Calculated properties

CuAu₂Al₂ (Pmmn); DFT-r2SCAN; calculated band gap 0.00 eV
C13H9ClOS (P21); DFT-HSE06; calculated band gap 2.88 eV
AuSn₂Se₄ (Cc); DFT-HSE06; calculated band gap 0.00 eV
C₁₂H₁₅ClFN (P2₁); DFT-HSE06; calculated band gap 5.12 eV
In₆SnTe₁₀ (C2); DFT-HSE06; calculated band gap 1.46 eV
C₄H₁₀N₁₀O₈P₂Zn₃ (C2/c); DFT-HSE06; calculated band gap 5.53 eV
BSeF (Pm); r2SCAN+rVV10; calculated band gap 3.71 eV
LiTlSnTe₂ (C2/m); DFT-HSE06; calculated band gap 0.82 eV
NiCmO₃ (Pnma); DFT-HSE06; calculated band gap 0.00 eV
NaPbBiBr6 (P-31c); r2SCAN+rVV10; calculated band gap 3.09 eV
Cs₂LiV₃F₁₂ (R-3); DFT-HSE06; calculated band gap 3.31 eV
MnPd₄Au (C2/m); DFT-r2SCAN; calculated band gap 0.00 eV
Li₂SrTiO₄ (P3₁21); DFT-HSE06; calculated band gap 5.92 eV
Tl-1212 TlBa₂YCu₂O₇; r2SCAN+U; calculated band gap 1.11 eV
lead-tin yellow type I (Pb₂SnO₄) (P4₂/mbc); DFT-HSE06; calculated band gap 3.23 eV
Na₃Cd₄F₁₂ (Im-3); DFT-r2SCAN; calculated band gap 0.00 eV
BaYCu2O5 (P4/mmm); DFT-HSE06; calculated band gap 1.07 eV
CeNiAsO (P4/nmm); DFT-HSE06; calculated band gap 0.00 eV; vs observed: band gap 0 eV (a metal, no gap)
RbLiAg2Br4 (I222); DFT-HSE06; calculated band gap 2.51 eV
CaCuNiF₆ (P4₂nm); r2SCAN+U; calculated band gap 0.98 eV
Rb₃Al₂H₉ (P6₃/mmc); DFT-HSE06; calculated band gap 4.19 eV
SrGaZr₂N₄ (Cmcm); DFT-HSE06; calculated band gap 0.00 eV
C₁₇H₁₄ClN₃O₄ (C2/c); r2SCAN+rVV10; calculated band gap 3.06 eV
C₈H₇NO₂S (P2₁/c); r2SCAN+rVV10; calculated band gap 3.66 eV